DFT results

Task: estimate the LDA result for TlAsF₆ (space group R3̄) (remark: doubtful: it includes the strain energy of another functional's geometry).
Answer: E_f -2.21 eV atom⁻¹

Task: estimate the SCAN+rVV10 result for Ti₂Co (space group I4/mcm).
Answer: E_f -0.27 eV atom⁻¹

Task: estimate the LDA result for Sr₂ZrSnO₆ (space group Pm) (remark: doubtful: it includes the strain energy of another functional's geometry).
Answer: E_f -2.99 eV atom⁻¹

Task: estimate the r²SCAN+SOC result for CsPbTlCl₆ (space group P312).
Answer: E_f -1.34 eV atom⁻¹

Task: estimate the PBEsol result for Hf₃N₄ (space group Fd3̄m).
Answer: E_f -1.69 eV atom⁻¹

As measured, La2Sb (I4/mmm) has a formation enthalpy of -293.8 kJ/mol (300 K, direct-reaction isoperibol calorimetry).
Task: estimate the SevenNet-l3i5 (machine-learned potential) result for La₂Sb (space group P4/nmm).
Answer: E_f -0.94 eV atom⁻¹

Q: What does vdW-DF3-opt1 give for La₂GaTe (space group R3̄m)?
A: The E_f is -1.02 eV atom⁻¹.

Task: estimate the WC result for MgGaAlSe₂Te₂ (space group P1) (remark: doubtful: it includes the strain energy of another functional's geometry).
Answer: E_f -0.65 eV atom⁻¹

Q: What does r2SCAN give for NaInSiO₄ (space group I4̄)?
A: The E_f is -2.28 eV atom⁻¹.

Task: estimate the PET-MAD-S 1.6 (machine-learned potential) result for CsTlSnF₆ (space group P312).
Answer: E_f -2.71 eV atom⁻¹

Task: estimate the r²SCAN+D3(BJ) result for InScGe2O7 (space group C2) (remark: doubtful: it includes the strain energy of another functional's geometry).
Answer: E_f -2.33 eV atom⁻¹

Q: What does r2SCAN give for V₄SnC₂Se (space group P6̄m2)?
A: The E_f is -0.55 eV atom⁻¹.

Task: estimate the r2SCAN result for Y₃ScS₄ (space group Pm3̄m) (remark: doubtful: it includes the strain energy of another functional's geometry).
Answer: E_f -2.24 eV atom⁻¹

Q: What does HSE06 give for Ba₂CaSr₃F₆ (space group C2/m)?
A: The E_f is -2.93 eV atom⁻¹.

Task: estimate the PBEsol result for HfZr3Zn2N2 (space group Cm).
Answer: E_f -1.07 eV atom⁻¹

Task: estimate the HSE06 result for Mg₅VO₆ (space group C2/m).
Answer: E_f -2.74 eV atom⁻¹

Task: estimate the rVV10 result for Ga4Ge4Te3S (space group Pm).
Answer: E_f -0.27 eV atom⁻¹

Q: What does HSE06 give for Li3HF2 (space group Immm) (remark: doubtful: it includes the strain energy of another functional's geometry)?
A: The E_f is -2.19 eV atom⁻¹.

Task: estimate the MS2 result for MgZn₅S₃Se₃ (space group P3m1) (remark: doubtful: it includes the strain energy of another functional's geometry).
Answer: E_f -0.84 eV atom⁻¹

Task: estimate the r2SCAN result for Ga₅P₂As₃ (space group C2).
Answer: E_f -0.48 eV atom⁻¹

In experiments on CsHSe (Pm-3m), the formation enthalpy is -36.7 kcal/mol (298 K).
Task: estimate the HSE06 result for CsHSe (space group Pm) (remark: doubtful: it includes the strain energy of another functional's geometry).
Answer: E_f -0.77 eV atom⁻¹

Task: estimate the SCAN result for HgP2 (space group I4122) (remark: doubtful: it includes the strain energy of another functional's geometry).
Answer: E_f 0.03 eV atom⁻¹

Q: What does HSE06 give for Sn₆S₅Te (space group C2/m) (remark: doubtful: it includes the strain energy of another functional's geometry)?
A: The E_f is -0.30 eV atom⁻¹.

Q: What does HSE06 give for Ca₃ZnSn₂ (space group P4/mmm)?
A: The E_f is -0.49 eV atom⁻¹.